Calculated properties

Calculations on Cs<sub>2</sub>(NO<sub>2</sub>)(NO<sub>3</sub>) [Ima2] with r2SCAN shifted to the HSE06 gap yield an onset of direct absorption at 1 per μm of 4.34 eV, a calculated onset above band gap of 0.09 eV, an onset of direct absorption at 10 per μm of 6.37 eV, a direct absorption at 589 nm of 0.00 per μm and an efficiency of an ideal solar cell 0.5 μm thick by direct absorption of 0.0 %.
With r2SCAN, we obtain for La<sub>2</sub>Au<sub>2</sub>Zn [P4/mbm] a unscreened plasma energy of free electrons of 3.90 eV, a least unscreened plasma energy over polarisations of 3.72 eV, a lowest plasmon of 11.84 eV, a plasmonic quality −ε1/ε2 at 633 nm of 0.68, a sunlight absorbed by an opaque piece of 37 % and a daylight through a 10 nm film of 43 %.
With r2SCAN, we obtain for Ir<sub>3</sub>PtCu<sub>2</sub>B<sub>3</sub> [Amm2] a resistivity times mean free path along worst axis of 30.8 ×10⁻¹⁶ Ω m².
With r2SCAN, we obtain for Ce2WMoN6 [P21/c] a mean Bader basin volume (Ce) of 15.9 Å³, a mean Bader basin volume (W) of 9.6 Å³, a mean Bader basin volume (Mo) of 9.6 Å³ and a mean Bader basin volume (N) of 11.7 Å³.
With r2SCAN shifted to the HSE06 gap, we obtain for K2CdCr2O8·2H2O [P-1] a refractive index at long wavelengths of 1.86, an electronic permittivity of 3.45, a refractive index at 589 nm of 1.92, a birefringence at long wavelengths of 0.029, a birefringence at 589 nm of 0.030 and a Abbe number of 20.
Calculations on Zn3Ga2Al [P63/mmc] with r2SCAN yield a volume of 15.8 Å³ per atom.
Calculations on CaCo<sub>2</sub>Sn<sub>2</sub> [C2/m] with HSE06 yield a calculated band gap of 0.00 eV.
Calculations on Ba<sub>2</sub>Ti<sub>6</sub>O<sub>13</sub> [C2/m] with r2SCAN+U (remark: One compound that might be among its lowest competing phases, BaTi7O14 (from the Materials Project, space group P-1, with 88 atoms in its primitive cell), went uncalculated, so the energy above the hull may be too low) yield an energy above hull of 0.0 meV/atom.
With r2SCAN, we obtain for C15 CaAl<sub>2</sub> a plasma frequency of 6.03 eV, a rms Fermi velocity of 8.44 ×10⁵ m/s and a resistivity times mean free path of 11.7 ×10⁻¹⁶ Ω m².
With r2SCAN, we obtain for Ag<sub>5</sub>Au<sub>5</sub>Ga<sub>2</sub> [C2/m] a resistivity times mean free path along worst axis of 14.4 ×10⁻¹⁶ Ω m².
Calculations on Mg<sub>2</sub>Fe<sub>7</sub>O<sub>12</sub> [C2/c] with r2SCAN+U yield a magnetic moment of 0.19 μB per atom.
With r2SCAN, we obtain for MgRuSn [Fdd2] a formation energy of -0.17 eV per atom.
Calculations on RhIrPt<sub>2</sub> [R3m] with r2SCAN yield a calculated band gap with spin-orbit coupling of 0.00 eV.
Calculations on In12Ga4Ir2O15 [Pnn2] with r2SCAN yield an electron density of states mass of 0.22 m_e, an effective density of conduction states at 300 K of 2.5e+18 per cm³, a distance to the next conduction band of 0.29 eV, a hole mass of 2.5 m_e, a hole density of states mass of 5.2 m_e and an effective density of valence states at 300 K of 2.9e+20 per cm³.
With r2SCAN, we obtain for Mg<sub>2</sub>Au<sub>3</sub>Ga<sub>2</sub> [C2/m] a width of hyperbolic range of 0.00 eV and a mean interband ε2 from 800 to 2500 nm of 39.
With r2SCAN+U shifted to the HSE06 gap, we obtain for Ra2FePuO6 [Fm-3m] a refractive index at long wavelengths of 2.19, an electronic permittivity of 4.82, a refractive index at 589 nm of 2.27, a Abbe number of 18, an onset of direct absorption at 1 per μm of 2.86 eV and a calculated onset above band gap of 0.16 eV.